Computed values

## CuSbOS in R3m
DFT-PBE results
remark: without LO-TO splitting
highest-frequency Γ mode without LO–TO splitting: 304 1/cm

## β-TaNO, -1.2% uniaxial strain along [001]
DFT-PBE results
remark: without LO-TO splitting
highest-frequency Γ mode without LO–TO splitting: 813 1/cm
expt.: unstrained TaNO (P21/c): highest zone-centre phonon 835 cm⁻¹ (powder, Raman at ambient conditions)

## Sn₃SeTe₂ in P-3m1, -1.2% biaxial strain in the (0001) plane
DFT-PBEsol results
remark: without LO-TO splitting
highest-frequency Γ mode without LO–TO splitting: 145 1/cm

## AlGa₂SbN₂As₂ in P3m1
MACE-MPA-0 (machine-learned potential) results
remark: without LO-TO splitting
highest-frequency Γ mode without LO–TO splitting: 603 1/cm